Computed values

## Ag2CuO2 [Immm, No. 71]
r2SCAN+U results
cell volume per atom: 12.9 Å³ per atom

## Tb2CuB8O16 [P21/c]
r2SCAN+U results
cell volume per atom: 9.8 Å³ per atom
experimental value: volume 9.87 Å³/atom (diffraction)

## Fr3Sn2Br7 [I4/mmm]
r2SCAN+rVV10 results
cell volume per atom: 41.2 Å³ per atom

## PrZn [Pm-3m, No. 221]
r2SCAN meta-GGA results
cell volume per atom: 25.4 Å³ per atom
experimental value: volume 25.00 Å³/atom (diffraction)

## Ba6Bi2AsN [P2_1/c, No. 14]
r2SCAN+rVV10 results
cell volume per atom: 38.9 Å³ per atom

## SrAg2As2 [I4/mmm, No. 139]
r2SCAN meta-GGA results
cell volume per atom: 22.2 Å³ per atom

## BaCu9Sn4 [I4/mcm, No. 140]
r2SCAN meta-GGA results
cell volume per atom: 16.8 Å³ per atom

## Ag2AuVS4 [I-42m, No. 121]
r2SCAN meta-GGA results
cell volume per atom: 21.9 Å³ per atom

## TiNiRhIn [F-43m, No. 216]
r2SCAN meta-GGA results
cell volume per atom: 14.9 Å³ per atom

## Ta6PtSb [Pm-3]
r2SCAN meta-GGA results
cell volume per atom: 17.8 Å³ per atom

## CsIrGe [P4/nmm, No. 129]
r2SCAN+rVV10 results
cell volume per atom: 35.2 Å³ per atom

## SrAu6Al [R-3m]
r2SCAN meta-GGA results
cell volume per atom: 21.9 Å³ per atom

## Sr6Ga5N [R-3c, No. 167]
r2SCAN meta-GGA results
cell volume per atom: 27.6 Å³ per atom

## SrCoGe2 [Cmcm]
r2SCAN meta-GGA results
cell volume per atom: 19.4 Å³ per atom

## Pd5Pt2Ag2 [P-1, No. 2]
r2SCAN meta-GGA results
cell volume per atom: 15.4 Å³ per atom

## AcCuAsH [P3m1]
r2SCAN meta-GGA results
cell volume per atom: 18.1 Å³ per atom